Computed values

At the PET-OMat-S (machine-learned potential) level, LaFeAl₂O₆ (#121) (remark: not the ground state; without LO-TO splitting) shows a top optical phonon of 745 cm⁻¹.

According to PBE0@PBE, Sn₂SiGeO₈ (#47) ((001) plane strained biaxially by +2%) has a calculated smallest direct gap of 3.260 eV.

According to MACE-MPA-0+D3(BJ) (machine-learned potential), Ba₂SnPbO₆ (#225) has an energy of formation of -2.2 eV per atom.

According to PBEsol, MnFe₂Co₂Ni₇ (#115) has a lattice constant a of 3.512 Å, a lattice constant c of 10.43 Å, a density of 8.978 g/cm³ and a mean distance to the nearest neighbour of 2.452 Å.

At the PET-MAD-S 1.6 (machine-learned potential) level, TaNbN₂ (#174) (remark: without LO-TO splitting) shows a top optical phonon of 682 cm⁻¹.

At the CHGNet 0.3.0 (machine-learned potential) level, beta-Si3N4 (P63/m) shows a volume of 11 Å³ per atom. In the lab, it shows a volume of 10.40 Å³/atom (295 K, diffraction).

According to PBEsol, SiGe₅N₈ (#6) ((001) plane strained biaxially by +1.6%) has an energy relative to the unstrained cell of 6.332 meV/atom and a mean in-plane stress, positive in tension of 5.516 GPa.

According to HSE06@PBE, CdZn₃S₄ (#156) (uniaxial [1-100] strain of +1.2%) has a calculated band gap of 2.7 eV. In experiments on Cd0.25Zn0.75S (alloy, P63mc), the band gap is 3.2 eV (film, optical absorption).